First-principles data

Cd2Zn4S3Se3 (Pm) by DD-r2SCANH -> calculated widest gap near the Fermi level 2.630 eV, calculated gap between filled and empty levels 2.630 eV
Li2O (Fm-3m), Mn substituting for Li, 1 in 32 by DD-RSH-CAM -> calculated widest gap near the Fermi level 6.442 eV, calculated gap between filled and empty levels 1.826 eV, largest spin moment on one atom 4.436 μB; vs experiment: undoped Li2O (Fm-3m): band gap = 8.0 eV
Mg3Nb6O11 (P-3m1) by DD-RSH-CAM -> calculated widest gap near the Fermi level 1.567 eV, calculated gap between filled and empty levels 1.567 eV
rhombohedral BaTiO3 by hybrid DFT (HSE06) -> calculated widest gap near the Fermi level 4.111 eV, calculated gap between filled and empty levels 4.111 eV; vs experiment: BaTiO3 (perovskite, P4mm): band gap = 3.22 eV
α-HgS, vanadium replacing Hg, 1/12 substitution by DSH (remark: doubtful) -> calculated widest gap near the Fermi level 2.046 eV; vs experiment: undoped HgS (cinnabar (alpha), P3121): band gap = 2.1 eV (direct)
Mg2GaAl3O8 (R3m), P replacing O (P_O) (next to 3 Al and 1 Mg), 1/32 substitution by vdW-DF2 (remark: doubtful) -> calculated widest gap near the Fermi level 1.352 eV
ordered CdSe0.2Te0.8 (I-4m2), As replacing Te (As_Te) (site 2 of 2), 1/12 substitution by hybrid DFT (HSE06) (remark: doubtful: the k-mesh, or the interpolation on it, may be too coarse) -> calculated widest gap near the Fermi level 1.260 eV; vs experiment: undoped CdSe0.2Te0.8 (alloy, F-43m): band gap = 1.43 eV (photoluminescence)
In2Al5As6Sb (Cm) by hybrid DFT (HSE06) -> calculated widest gap near the Fermi level 0.364 eV, calculated gap between filled and empty levels 0.364 eV
CaF2 (Pnma), Ba substituting for Ca, 25% Ba by evGW0@r2SCAN -> calculated widest gap near the Fermi level 11.03 eV, calculated gap between filled and empty levels 11.03 eV; vs experiment: undoped CaF2 (Fm-3m): band gap = 11.6 eV (band edge from absorption shoulder above the 11.2 eV exciton peak, VUV optical spectroscopy)
ordered In0.875Ga0.125As (I-4m2), Al replacing In (Al_In) (site 3 of 3), 1/14 substitution by revPBE0 -> calculated widest gap near the Fermi level 1.158 eV, calculated gap between filled and empty levels 1.158 eV
HgZn5S4Se2 (P1), Cd replacing Zn (Cd_Zn) (site 1 of 5), 1/10 substitution by hybrid DFT (HSE06) -> calculated widest gap near the Fermi level 1.956 eV, calculated gap between filled and empty levels 1.956 eV
ZrS3 (P21/m), Sn replacing Zr (Sn_Zr), 1/8 substitution by r2SCAN0 -> calculated widest gap near the Fermi level 2.462 eV, calculated gap between filled and empty levels 2.462 eV; vs experiment: undoped ZrS3 (P21/m): band gap = 2.0 eV (roughly, at an unstated temperature)
CsRbLa2O4 (P-6m2), neutral O vacancy (V_O) (site 1 of 2), cell size N_atoms = 32 by hybrid DFT (HSE06) -> calculated widest gap near the Fermi level 3.447 eV, calculated gap between filled and empty levels 0.418 eV, net spin moment of the cell 0.000 μB, largest spin moment on one atom 0.000 μB
Mg3CdZn2Te6 (P1) by DFT-LDA -> calculated widest gap near the Fermi level 1.372 eV, calculated gap between filled and empty levels 1.372 eV
Ag2InAlTe4 (I-4), Pb replacing Ag (Pb_Ag) (site 1 of 2), 1/10 substitution by hybrid DFT (HSE06) -> calculated widest gap near the Fermi level 1.576 eV, calculated gap between filled and empty levels 0.000 eV
cubic perovskite KTaO3 by WC -> calculated widest gap near the Fermi level 2.088 eV, calculated gap between filled and empty levels 2.088 eV; vs experiment: band gap = 3.6 eV (n-type)
full-Heusler Ba2AuSb by hybrid DFT (HSE06) -> calculated widest gap near the Fermi level 0.993 eV, calculated gap between filled and empty levels 0.993 eV
KNa2PO3S (Cm) by TASK -> calculated widest gap near the Fermi level 6.900 eV, calculated gap between filled and empty levels 6.900 eV
MgCd2ZnO4 (P2/m), neutral antisite Cd on the Zn sublattice (Cd_Zn), cell size N_atoms = 32 by hybrid DFT (HSE06) -> calculated widest gap near the Fermi level 1.820 eV, calculated gap between filled and empty levels 1.820 eV
SrCO3 (Ama2), B replacing C (B_C), 1/6 substitution by RS-DDH -> calculated widest gap near the Fermi level 4.474 eV, calculated gap between filled and empty levels 4.070 eV, net spin moment of the cell 1 μB, largest spin moment on one atom 0.389 μB
Ba2AlTaO6 (Fm-3m), neutral H at an interstitial site (H_i), cell size N_atoms = 40 by hybrid DFT (HSE06) -> calculated widest gap near the Fermi level 4.937 eV, calculated gap between filled and empty levels 0.000 eV
orthorhombic LaGaO3, In replacing Ga (In_Ga), 1/8 substitution by hybrid DFT (HSE06) -> calculated widest gap near the Fermi level 5.262 eV, calculated gap between filled and empty levels 5.262 eV; vs experiment: undoped LaGaO3 (orthorhombic perovskite, Pnma): band gap = 4.4 eV
MgHg2Zn2Se5 (I-4m2) by DD-r2SCANH -> calculated widest gap near the Fermi level 1.629 eV, calculated gap between filled and empty levels 1.629 eV
rhombohedral BiAlO3 (R3c), Se replacing Bi (Se_Bi), 1/8 substitution by hybrid DFT (HSE06) -> calculated widest gap near the Fermi level 2.583 eV, calculated gap between filled and empty levels 0.608 eV, net spin moment of the cell 1 μB, largest spin moment on one atom 0.437 μB